First-principles data

Calculations on ZrGeSb in P4/nmm with r²SCAN yield an Im ε_inter at ħω = 3 eV of 20 and an Im ε_inter at ħω = 5 eV of 14.

Calculations on Sm₄Fe₃B₆ in C2/m with r²SCAN yield an elastic tensor component C11 of 268 GPa, an elastic tensor component C12 of 38.5 GPa, an elastic tensor component C13 of 34.5 GPa, an elastic tensor component C22 of 268 GPa, an elastic tensor component C23 of 26.6 GPa and an elastic tensor component C33 of 159 GPa.

Calculations on SrY₂Si₂S₈ in Cc with r²SCAN yield an elastic tensor component C11 of 69.3 GPa, an elastic tensor component C12 of 25.2 GPa, an elastic tensor component C13 of 34.4 GPa, an elastic tensor component C22 of 64.6 GPa, an elastic tensor component C23 of 34.1 GPa and an elastic tensor component C33 of 94.9 GPa.

Calculations on MoFePt2 in I4/mmm with r²SCAN yield a N(EF) of 0.56 per eV per atom.

Calculations on Cr₂IrN in R3m with r²SCAN yield a max. atomic-sphere spin moment ms of 2.22 Bohr magnetons.

With r2SCAN+rVV10 shifted to the HSE06 gap, we obtain for C5H14N2O7Se2V in P21 a photon energy at which the direct absorption coefficient reaches 1 μm⁻¹ of 4.31 eV, a computed optical absorption onset relative to Eg of 0.28 eV, a photon energy at which the direct absorption coefficient reaches 10 μm⁻¹ of 6.44 eV, a direct contribution to the absorption coefficient at 589 nm of 0.00 per μm and a maximum theoretical PV efficiency for a 0.5-micrometer-thick absorber (direct absorption only) of 0.0 %.

As measured, CuAl2O4 (Fd-3m) has a density of 4532 kg/m³ (293 K). With r2SCAN+U, we obtain for CuAl2O4 in Cm an E_above_hull of 60 meV per atom and a density of 4.58 g/cm3.

With r2SCAN+rVV10, we obtain for Zr(NH3)F4 in P-1 an elastic tensor component C24 of 3.1 GPa, an elastic tensor component C25 of -4.3 GPa, an elastic tensor component C26 of -13.9 GPa, an elastic tensor component C34 of -2.6 GPa, an elastic tensor component C35 of -4.2 GPa and an elastic tensor component C36 of 5.0 GPa.

Calculations on Sc₂CoAs₂ in P6₃/mmc with r²SCAN yield a Vzz at the Sc nucleus of 0.14 ×10²¹ V/m², a η of the EFG at Sc of 0.33, a Sc quadrupolar coupling magnitude of 0.757 MHz, a highest-frequency Sc NQR line of 0.160 MHz, a Vzz at the Co nucleus of 11.9 ×10²¹ V/m² and a η of the EFG at Co of 0.04.

Experiment gives K3TaF8 (P63mc) a volume of 15.53 Å³/atom (298 K, diffraction). Calculations on K3TaF8 in P63mc with r²SCAN yield a mean atomic volume of 15.2 Å3/atom.

With r2SCAN+rVV10, we obtain for Li3CmI6 in C2 an effective density of states in the valence band at 300 K of 4.3e+19 per cm³, an energy separation to the next valence band of the same spin of 0.00 eV and a magnitude of the VBM offset between spin channels of 0.22 eV.

With r2SCAN + spin-orbit coupling, we obtain for SrLaNpO₆ in P3̄1c a r2SCAN+SOC band gap of 1.09 eV.

Calculations on HfZrRhZn in P4mm with r²SCAN yield a hafnium 5d occupation number per atom of 3.2, a hafnium 5d band centre (filled states only, Fermi level at zero) of -2.65 eV, a zirconium 4d occupation number per atom of 3.2, a zirconium 4d band centre (filled states only, Fermi level at zero) of -2.20 eV, a rhodium 4d occupation number per atom of 8.3 and a rhodium 4d band centre (filled states only, Fermi level at zero) of -3.23 eV.

With r2SCAN+rVV10 shifted to the HSE06 gap, we obtain for YIn₂GaBr₆ in R3 a n∞ of 2.11, an electronic dielectric constant of 4.47, an index of refraction at 589 nm of 2.22, a double refraction at long wavelengths of 0.069, an optical anisotropy Δn (589 nm) of 0.081 and an Abbe number of 14.

Calculations on Ti₅NbPt₆ in Cmmm with r²SCAN yield a Ti 3d partial density of states at the Fermi level per eV per Ti atom of 0.96, a Nb 4d partial density of states at the Fermi level per eV per Nb atom of 1.06 and a Pt 5d partial density of states at the Fermi level per eV per Pt atom of 0.23.

Calculations on Ti₄ON₃ in Pm3̄m with r²SCAN yield a shear modulus G of 177 GPa, an E-modulus of 440 GPa, a Poisson's ratio σ of 0.24, a density of 5.44 g/cm3, a B of 284 GPa and an elastic anisotropy (universal index) of 0.34.